1. Hf4ZnAlN2 (space group P-6m2, hexagonal): SevenNet-0 (machine-learned potential) bulk modulus 143 GPa
2. CaScTiPt2 (space group I-4m2, tetragonal): PBEsol bulk modulus 108 GPa
3. AgAlSiSe4 (space group I-4, tetragonal): PET-MAD-S 1.6+D3(BJ) (machine-learned potential) bulk modulus 40 GPa
4. Rb2As2Cl3F5 (space group P1): PBEsol bulk modulus 9 GPa
5. InGa2AlN2As2 (space group Cm): SevenNet-0 (machine-learned potential) (remark: doubtful: it relaxed to a cell whose proportions differ from the given one's by over 8%) bulk modulus 60 GPa
6. ordered Sn0.2Ge0.1Si0.7 (space group R3m, rhombohedral): MACE-MPA-0 (machine-learned potential) bulk modulus 75 GPa
7. YIrH6 (space group R-3m, rhombohedral): vdW-DF2 bulk modulus 76 GPa
8. Cd2Fe3Si (space group R-3m): PBEsol bulk modulus 145 GPa
9. ordered Mg0.5Cd0.5Te0.25S0.75 (space group Pm, monoclinic): PBEsol (remark: doubtful: it relaxed to a cell whose proportions differ from the given one's by over 8%) bulk modulus 30 GPa
10. Fe8Co2InSn (space group I4/mmm, tetragonal): PBEsol bulk modulus 165 GPa
11. MoP2 (space group C2/m): PBEsol bulk modulus 196 GPa [measured: MoP2 (Cmc21): bulk modulus 238 GPa (equation-of-state fit to compression data)]
12. B2NP (space group I-42d, tetragonal): PET-OMAD-S (machine-learned potential) bulk modulus 233 GPa
13. RbKNaBi (space group F-43m, cubic): PBEsol bulk modulus 15 GPa
14. YScGa2N4 (space group P4/mmm, tetragonal): HSE06 bulk modulus 197 GPa
15. AuIrO2 (space group P6_3/mmc, hexagonal): PBEsol bulk modulus 198 GPa
16. ordered Ta0.5Nb0.5RhPtZn (space group C222, orthorhombic): SevenNet-l3i5 (machine-learned potential) bulk modulus 202 GPa
17. BaLaIr2Ge2 (space group P4mm, tetragonal): HSE06 (remark: doubtful: it relaxed to a cell whose proportions differ from the given one's by over 8%) bulk modulus 32 GPa
18. Mg3HgS4 (space group P-43m): r2SCAN bulk modulus 60 GPa
19. Ta2Ga (space group P6_3/mmc, hexagonal): PBEsol bulk modulus 194 GPa
20. NiBiIn4 (space group P4/mmm, tetragonal): PET-OMat-S (machine-learned potential) bulk modulus 48 GPa
21. FePtNi2N (space group P4/mmm, tetragonal): MACE-MPA-0 (machine-learned potential) (remark: not the ground state) bulk modulus 189 GPa
22. Ca2Rh2Mg (space group Immm, orthorhombic): PBEsol bulk modulus 69 GPa
23. BaMn2SbAs (space group I4mm, tetragonal): HSE06 (remark: not the ground state; doubtful: it relaxed to a cell whose proportions differ from the given one's by over 8%) bulk modulus 39 GPa
24. Ni2In (space group Fd-3m): LDA bulk modulus 175 GPa
25. ordered AlP0.25As0.25Sb0.5 (space group Amm2, orthorhombic): PBEsol bulk modulus 64 GPa
26. Pt3Se4Te2 (space group P3m1): HSE06+D3(BJ) bulk modulus 86 GPa
27. Sr2PtTeO6 (space group C2/m, monoclinic): PBEsol bulk modulus 123 GPa
28. Li3EuBi2S6 (space group C2/m, monoclinic): PBEsol bulk modulus 45 GPa
29. Ga5As4Bi (space group Imm2): PBEsol bulk modulus 61 GPa
30. Hf2Pd3Ag (space group P4mm, tetragonal): PBEsol bulk modulus 169 GPa
31. ordered LiGaSe1.5S0.5 (space group C2, monoclinic): PBEsol bulk modulus 40 GPa
32. Hf2NiS4 (space group Cm, monoclinic): PBEsol bulk modulus 82 GPa